r2SCAN predicts that C3Hf2Nb (space group P-3m1) (remark: without LO-TO splitting) has a highest zone-center phonon frequency of 651 cm⁻¹.

PET-OMAD-S (machine-learned potential) predicts that InSi5 (space group P4/mmm) has a lowest optical phonon at the zone centre (negative if imaginary) of 52.06 cm⁻¹.

r2SCAN gives L10 manganese aluminum (under uniaxial strain of +0.5% in the [100] direction) (remark: without LO-TO splitting) a highest zone-center phonon frequency of 326 cm⁻¹.

r2SCAN+SOC gives AgGaHf4N2 (space group P-6m2) a formation energy of -1.07 eV per atom.

LDA gives Cd2La2NSb2 (space group I4/mmm) (with the lattice vectors of Mg2La2Sb2N) a theoretical band gap of 0.00 eV.

r2SCAN predicts that Au (gold) has a volume of 17.5 Å³ per atom. Experiment gives it a volume of 16.88 Å³/atom (293 K, diffraction).

PBEsol+DMFT gives TiNbW2N4 (space group Amm2) a largest lasting moment of a d shell in the paramagnet of 0.064 μB, a largest instantaneous moment of a d shell of 1.575 μB and a mass enhancement of the quasiparticles of 1.043.

r2SCAN predicts that CFO3RbSr (space group P-6m2) has a density of 3.589 g/cm³, a mean distance to the nearest neighbour of 1.851 Å, a lattice constant a of 5.298 Å, a lattice constant c of 4.799 Å and a mean distance from the Rb site to its 9 nearest neighbours of 3.005 Å. In the lab, it shows a = 5.3, c = 4.79 Å.

WC predicts that ClFO6Sc2Se2 (space group Pm) (remark: doubtful: it includes the strain energy of another functional's geometry) has an energy of mixing from ScSeO3F and ScSeO3Cl in the P-1 structure of 49.01 meV/atom.

HISS gives PbTe5Zn4 (space group Imm2) (with the lattice vectors of HgZn4Te5) a theoretical band gap of 1.56 eV.

r2SCAN predicts that AlCNb2 (space group R-3m) (+1.5% (0001) biaxial strain) (remark: without LO-TO splitting) has a highest zone-center phonon frequency of 627 cm⁻¹.

N12 predicts that AuAgIn2 (space group Pm) has a theoretical band gap of 0.00 eV.

evGW@r2SCAN gives Ge4Pt4STe3 (space group R3) a theoretical band gap of 0.64 eV.

HSE06 gives S3Se3Sn2Ti (space group P3m1) (under 2 GPa pressure) a theoretical band gap of 0.89 eV.

BLYP predicts that Ge2N2O (space group Cmc21) (-1% uniaxial strain along [010]) has a theoretical band gap of 2.08 eV.

vdW-DF-cx gives O6SiSn2Zr (space group R3) (remark: doubtful: it includes the strain energy of another functional's geometry) a formation energy of -2.35 eV per atom.